[DFT-PBEsol] Sn5S4Se (I4/m): ΔE_f = -0.45 eV atom⁻¹
[DFT-r2SCAN] LaBiIn2O6 (P-6m2): calculated energy gap = 1.71 eV
[EV93] RbMnVF6 (P312), on the lattice of KMnVF6: highest spin moment of any atom = 4.564 μB
[PET-MAD-S 1.6 (machine-learned potential)] K3AlF6 (I4/m): ΔE_f = -3.46 eV atom⁻¹ [observed: K3AlF6 (I41/a): formation enthalpy -3.4475 eV/atom (298 K)]
[DFT-r2SCAN] β-yttrium disilicate (C2/m): average volume per atom = 13.0 Å³/atom [observed: volume 12.91 Å³/atom (100 K, diffraction)]
[DFT-HSE06] Ag2CuSn (P4/mmm) (remark: without LO-TO splitting): highest phonon wavenumber at q = 0 (without LO–TO splitting) = 154 1/cm
[optPBE-vdW] Cr3Mn4 (I4/mmm): density of states within about 0.2 eV of the Fermi energy = 1.307 states/eV per atom
[DFT-r2SCAN] CaPb2Te3 (Immm): calculated energy gap = 1.48 eV